First-principles data

- Na3Ba3Sb2Bi (space group P-62m), at 3 GPa: GLLB-SC calculated E_gap 1.60 eV
- α-BaCu2Se2, -1.5% (001) biaxial strain: LDA calculated E_gap 0.60 eV [observed: unstrained BaCu2Se2 (Pnma): band gap = 1.8 eV (powder, 295 K, diffuse reflectance)]
- InAl6P2As5 (space group #44), lattice parameters set to GaAl6P2As5 values: HSE06 calculated E_gap 1.94 eV
- Au5PS4Cl2 (space group #8): HSE06 calculated E_gap 2.34 eV
- Li2MnSiSe4 (space group #121), (001)-plane biaxial strain: +2.25%, cell clamped out of plane: r2SCANh calculated E_gap 2.92 eV
- W2Ta3Ni (space group #8), lattice parameters set to W2Mo3Ni values: HISS calculated E_gap 0.00 eV
- Au5Zn4Ge (space group P4/mmm): vdW-DF-cx calculated E_gap 0.00 eV
- Sc3CoPt2 (space group #123), +1.5% (001) biaxial strain: LDA calculated E_gap 0.00 eV
- BeHg4Se5 (space group #82), -1.6% (100) biaxial strain: HSE06 calculated E_gap 0.57 eV
- Cr8Co6PdPt (space group P2/m): r2SCAN calculated E_gap 0.00 eV
- La2NiSe4 (space group Fmmm): r2SCAN0 (remark: doubtful: the k-points may have missed a band edge, or a crossing of bands) calculated E_gap 2.45 eV
- Ti3IrNi3Si5 (space group #160): PBEsol calculated E_gap 0.00 eV
- C4H5NO3 (space group #19), pressurized to 1 GPa: HSE06+D3 calculated E_gap 5.81 eV
- double perovskite Ba2ZnMoO6: MS-PBEl calculated E_gap 2.47 eV
- Ba2PbTiO6 (space group #225), +3% (001) biaxial strain: GW (G0W0 from PBE) calculated E_gap 2.07 eV
- Sc2OIBr (space group #12): HSE06+D3(BJ) calculated E_gap 0.62 eV